cubic CaTiO3 (Pm-3m), at 1.5 GPa
functional: GW (G0W0 from PBE)
computed direct gap Eg,dir: 3.887 eV
observed: CaTiO3 (orthorhombic perovskite, Pnma) at ambient pressure: smallest direct gap = 3.5 eV (Gamma-Gamma, approximate)

Ga4Se3Te3, sheet, on the lattice of Sb4Se3Te3
functional: revTPSS
remark: doubtful: a control may not isolate what it is meant to, or may not be quite as described
computed direct gap Eg,dir: 0.492 eV

SrCaTi2O6 (Imm2)
functional: WC
computed direct gap Eg,dir: 2.288 eV

hexagonal ZnSe
functional: revPBE+D3
computed direct gap Eg,dir: 1.645 eV
observed: band gap = 2.83 eV (wurtzite, 300 K, direct)

Na2TiO3 (C2/c, No. 15), +1% uniaxial strain along [001]
functional: r2SCAN0
computed direct gap Eg,dir: 6.172 eV

wurtzite AlN (P63mc, No. 186), +2.4% uniaxial strain along [11-20]
functional: HSE06@PBE
computed direct gap Eg,dir: 5.351 eV
observed: unstrained AlN (P63mc): band gap = 6.1 eV (direct)

WMoTe4 (P-6m2)
functional: HSE06@PBE
computed direct gap Eg,dir: 1.519 eV

tetragonal PtS, +2% biaxial strain in the (001) plane
functional: HSE06@PBE
computed direct gap Eg,dir: 1.712 eV
observed: unstrained PtS (tetragonal, B17, P42/mmc): optical gap = 0.8 eV (polycrystal)

Ga2AlN3 (P3m1, No. 156), +0.8% biaxial strain in the (10-10) plane
functional: HSE06@PBE
computed direct gap Eg,dir: 3.538 eV
observed: Ga2AlN3 (alloy, P63mc): band gap = 4.09 eV (film, photoluminescence peak)

In5AlP4As2 (P3m1), -3% biaxial strain in the (0001) plane
functional: LDA
computed direct gap Eg,dir: 0.192 eV

Al4P2AsSb (Pmm2, No. 25), at 8 GPa
functional: LDA+SOC
remark: doubtful: the gap is so narrow that the bands may be crossed or inverted
computed direct gap Eg,dir: 0.336 eV

t-Se
functional: PBE
remark: doubtful: the result may owe much to the strain of another method's geometry
computed direct gap Eg,dir: 0.476 eV
observed: smallest direct gap = 1.95 eV (at an unstated temperature)

BiLaO3 (R3c, No. 161)
functional: LAK
computed direct gap Eg,dir: 3.773 eV

ordered SnS0.5Se1.5 (P-3m1, No. 164), -3% biaxial strain in the (0001) plane
functional: PBE+D3(BJ)
computed direct gap Eg,dir: 0.712 eV

Mg2ZnO3 (Immm, No. 71), -1.6% biaxial strain in the (010) plane
functional: PBE0@PBE
computed direct gap Eg,dir: 6.123 eV

ScTaO4 (C2/m)
functional: PBEsol
computed direct gap Eg,dir: 4.075 eV